Computed values

Within LDA, WSTe in P$\bar{3}$m1, No. 164 is found to have a calculated minimum direct energy gap of 1.495 eV.

Within SCAN0, Ca3SiO in Imma (+2% biaxial strain in the (001) plane, other dimensions held) is found to have a calculated minimum direct energy gap of 1.325 eV. In experiments on unstrained Ca3SiO (Imma), the band gap is 0.87 eV (powder, diffuse reflectance).

Within HSE06+D3(BJ), InGeSbS in P3m1, No. 156 (on the lattice of InGeAsS) is found to have a calculated minimum direct energy gap of 1.084 eV.

MgPbS2 in C2/m was studied in MS1, where its calculated minimum direct energy gap equals 2.219 eV.